compound, space group, system, measured, theory, remark, mean atomic volume [Å^3/atom]
Ga3P2As, Pmm2, -, -, DFT-PBEsol, -, 20.9
MgHfO3, R-3, -, -, DFT-PBEsol, -, 11.4
Pb4CdSnTe6, P-3m1, -, -, hybrid DFT (HSE06), -, 33.0
Rb2PdS2, Immm, -, -, hybrid DFT (HSE06), -, 26.6
Br2 Ga1 I1, "P63/mmc, hexagonal", (11-20) plane strained biaxially by -1%, -, DFT (LDA), doubtful: it relaxed to a cell whose proportions differ from the given one's by over 8%, 35.1
Ga1 Ir2 La1 Ti1, "I-4m2, tetragonal", -, -, PET-MAD-S 1.6 (machine-learned potential), -, 19.3
Ru1 Sn3 Sr1, "I4mm, tetragonal", -, -, DFT (r2SCAN), -, 25.9
As2 La1 Ta1, "R-3m, rhombohedral", -, -, optB88-vdW, -, 22.8
P1 Si1, "R-3m, rhombohedral", -, "P1 Si1 (Cmc21): volume 20.64 Å³/atom (293 K, diffraction)", r2SCAN+D3(BJ), -, 20.2
CaF2, Fm-3m, -, "volume 13.50 Å³/atom (100 K, diffraction)", DFT (r2SCAN), -, 13.4
Br1 Fe1 Na1 O6, "P312, trigonal", -, -, hybrid DFT (HSE06), -, 11.7
Au1 Ir3, "R-3m, rhombohedral", (0001) plane strained biaxially by -1%, -, SevenNet-0 (machine-learned potential), -, 15.3
Al2 Ga2 In1 Sb5, "I-4m2, tetragonal", -, -, PET-MAD-S 1.6 (machine-learned potential), -, 30.3
Cd1 S2 Se3 Sn4, "R3m, rhombohedral", -, -, r2SCAN50, -, 35.2
HfTiSi, P4/nmm, -, -, AM05, -, 16.7
NiInGe, F-43m, -, -, optPBE-vdW, -, 18.4